First-principles data

Formula & Symmetry & System & Method & Remark & Result & measured \\
\hline
WMo & Cmmm, #65 & +1.5% (010) biaxial strain, out-of-plane dimension fixed & EAM (force field) & - & energy relative to the unstrained cell 14.60 meV/atom; mean in-plane stress, positive in tension 9.487 GPa & - \\
VMoC & P3m1, #156 & +0.5% biaxial strain parallel to (11$\bar{2}$0) & rev-vdW-DF2 & - & density of states within about 0.2 eV of the Fermi level 0.504 states/eV per atom; mean Fermi velocity 4.521 10⁵ m/s; energy relative to the unstrained cell 1.027 meV/atom; mean in-plane stress, positive in tension 2.683 GPa & - \\
ZrSSe & - & isolated sheet & HSE06 & doubtful & ionization potential 6.2 eV & - \\
SnAu & P63/mmc & - & PBE & doubtful & mean Fermi velocity 7.869 10⁵ m/s & - \\
LiFeAs & P4/nmm & +1.5% uniaxial strain along [001] & PBEsol & - & volume 14 Å³/atom & unstrained LiFeAs (P4/nmm): volume = 14.94 Å³/atom (100 K, diffraction) \\
Hg5S2Se2Te & C222 & - & Stillinger-Weber (force field) & - & transverse speed of sound in a polycrystal 1.549 km/s; elastic Debye temperature 170.8 K & - \\
GeHfO4 & Cmmm & - & LDA & - & hole mass (harmonic mean over directions) 1.642 m_e & - \\
LuFe6Ge3Si3 & P-6m2 & - & vdW-DF-C09 & doubtful: it includes the strain energy of another functional's geometry & formation energy -0.4 eV/atom & - \\
olivine-type LiCoPO$_{4}$ & - & +1.5% uniaxial deformation along [010] & PBE & - & longest distance from Co to its first shell of neighbours 2.314 Å; mean transverse strain -0.377 % & - \\
Ni$_{4}$CuIn$_{5}$ & P4/m, #83 & - & SevenNet-0 (machine-learned potential) & - & elastic constant C44 29.55 GPa; Poisson's ratio (Hill average) 0.448; longitudinal speed of sound in a polycrystal 3.914 km/s; transverse speed of sound in a polycrystal 1.203 km/s; elastic Debye temperature 162.5 K & - \\
Pt$_{3}$PdFe$_{3}$ & R3, #146 & - & PET-OMat-S (machine-learned potential) & - & bulk modulus 179 GPa & - \\
CsNaH$_{2}$ & R$\bar{3}$m, #166 & - & PBEsol & - & bulk modulus 15 GPa & - \\